| Compound | Space group | System | Method | Remark | Result | observed |
|---|---|---|---|---|---|---|
| monoclinic GaZn8Ag2 | C2/m, #12 | - | HSE06 hybrid DFT | doubtful: it includes the strain energy of another functional's geometry | formation energy 0.01 eV per atom | - |
| monoclinic Pd2Te3 | C2/m, #12 | - | r2SCAN meta-GGA | - | density of states within about 0.4 eV of the Fermi level 0.397 states/eV per atom | - |
| monoclinic AlGa5AsSb5 | Pm, #6 | neutral fluorine at an interstitial site, 24-atom cell | DFT (PBEsol) | doubtful: the moment doesn't fit the electron count, so bands are partly filled on this k-mesh | calculated gap between filled and empty levels 0.000 eV | - |
| rhombohedral ordered Cd0.25Hg0.75Te | R3m, #160 | neutral tellurium monovacancy (site 3 of 4), 32-atom cell | HSE06 hybrid DFT | - | calculated widest gap near the Fermi level 0.645 eV; calculated gap between filled and empty levels 0.645 eV | - |
| monoclinic ordered Mg0.5Cd0.125Hg0.125Zn0.25Se | Pm, #6 | - | r2SCAN meta-GGA | - | hole mass (harmonic mean over directions) 0.390 m_e; energy of mixing from Mg2HgZnSe4 and Mg2CdZnSe4 in the R3m structure 0.077 meV/atom | - |
| MgPbS2 | C2/m | - | mBEEF | - | hole mass (harmonic mean over directions) 0.745 m_e | - |
| BaHfS3 | R-3c | (10-10) surface, 8.1 Å film | PET-MAD-S 1.6 (machine-learned potential) | - | surface energy 0.62 J/m² | - |
| monoclinic Ni7Co2Fe3(001) surface | C2, #5 | 6.0 Å film | BEEF-vdW | doubtful: it includes the strain energy of another functional's geometry | surface energy 2.15 J/m² | - |
| orthorhombic Ni2Sc3Mg2(110) surface | Cmmm, #65 | 3.6 Å film | HSE06 hybrid DFT | doubtful | work function 3.56 eV | - |
| cubic ordered K1.75Li0.25O | P-43m, #215 | - | DFT (PBEsol) | - | formation energy -1.05 eV per atom | - |
| tetragonal Mn5WTa4 | P4/mmm, #123 | - | r2SCAN meta-GGA | - | volume 13.9 Å³ per atom | - |
| rhombohedral ordered Mg0.5Zn1.5GeO4 | R-3m, #166 | - | GAM | - | mean electronic relative permittivity 3.903; long-wavelength refractive index (mean over directions) 1.976 | - |
| tetragonal Ni2Ir(001) surface | I4/mmm, #139 | 20.6 Å film | r2SCAN meta-GGA | - | surface energy 2.37 J/m² | - |
| Pd4GeSe8 | R-3m | neutral Pd vacancy (site 2 of 2), 26-atom cell | r2SCAN meta-GGA | - | mean outward shift of the defect site's first shell of neighbours 0.052 Å; largest shift of a host atom 0.809 Å | - |
| monoclinic ZnRuSr2O6 | C2/m, #12 | mercury dopant on a zinc site, 1 in 4 | PBEsol+DMFT | - | largest lasting moment of a d shell in the paramagnet 1.663 μB; largest instantaneous moment of a d shell 2.226 μB | - |
| tetragonal CoIr9Ru2 | P4/mmm, #123 | gallium dopant on a cobalt site, 1 in 4 | vdW-DF2 | - | density of states within about 0.4 eV of the Fermi level 0.950 states/eV per atom; spin polarisation near the Fermi level 0.63 % | - |
| trigonal CoBaO2(10-10) surface | P3_121, #152 | 6.6 Å film | GAM | - | net magnetic moment 0.75 μB per atom | - |
| hexagonal AlIr6Y2B3 | P-6m2, #187 | - | DFT (PBEsol) | - | density of states within about 0.4 eV of the Fermi level 0.393 states/eV per atom; highest zone-centre vibration of the computed cell 674.6 cm⁻¹; energy of mixing from YIr3B2 and YIr3Al2 in the P6/mmm structure 56.13 meV/atom | - |
| Pt5Sn | Cmmm | - | HSE06 hybrid DFT | - | density of states within about 0.4 eV of the Fermi level 0.609 states/eV per atom | - |
| Zr3NbS8 | R-3m | - | v2-sregTM | - | calculated band gap 0.00 eV | - |
| orthorhombic ordered GaP0.4Sb0.6 | Imm2, #44 | - | DFT-LDA | doubtful: it includes the strain energy of another functional's geometry | formation energy -0.20 eV per atom | - |
| PtNi2 | - | (001) film, about 11 Å thick, with Cu for the outermost Ni | DFT (PBEsol) | - | work function 5.31 eV | - |
| orthorhombic SnGa2AuSr | Imm2, #44 | - | DFT (PBEsol) | - | density of states within about 0.2 eV of the Fermi level 0.312 states/eV per atom | - |
| tetragonal AgCsCl3 | I4/mmm, #139 | rubidium dopant on a cesium site, 1 in 6 | HSE06 hybrid DFT | - | substitution energy 0.21 eV | - |
| orthorhombic Hg2ZnMg3Sr3Ba3N3 | Pmmm, #47 | - | BEEF-vdW | - | density of states within about 0.4 eV of the Fermi level 0.658 states/eV per atom; energy of mixing from BaSrMgZnN and BaSrMgHgN in the Pmmm structure 1.127 meV/atom | - |
| tetragonal ordered SrS0.2Se0.8(100) surface | I4/mmm, #139 | 8.7 Å film | HSE06 hybrid DFT | - | calculated band gap 2.72 eV | - |
| tetragonal Y2Ti2O5S2 (YTOS) | I4/mmm, #139 | (101) face, 11.1 Å film | HISS | - | calculated band gap 2.61 eV | bulk Y2Ti2O5S2 (Ruddlesden-Popper type layered perovskite, tetragonal, I4/mmm): band gap 1.9 eV (powder, UV-vis diffuse reflectance spectroscopy) |
| rhombohedral VAg3S3Se | R3m, #160 | - | RS-DDH | - | calculated widest gap near the Fermi level 2.030 eV; calculated gap between filled and empty levels 2.030 eV | - |
| orthorhombic Ni5Mo | Cmmm, #65 | palladium dopant on a nickel site (site 3 of 3), 1 in 30 | r2SCAN meta-GGA | - | density of states within about 0.4 eV of the Fermi level 1.021 states/eV per atom | - |
| monoclinic CoMo6Ti | C2/m, #12 | neutral molybdenum monovacancy (next to 3 Co, 10 Mo and 1 Ti), 24-atom cell | r2SCAN+rVV10 | - | spin polarisation near the Fermi level 7.52 %; net spin moment of the cell 5.52 μB; largest spin moment on one atom 1.782 μB | - |
| MgC2 | P42/mnm | Mo substituting for Mg, 1 in 16 | HSE06 hybrid DFT | doubtful | calculated widest gap near the Fermi level 1.574 eV | - |
| monoclinic Ni2MnS6 | C2/m, #12 | - | MS1 | doubtful: it includes the strain energy of another functional's geometry | formation energy -0.40 eV per atom | - |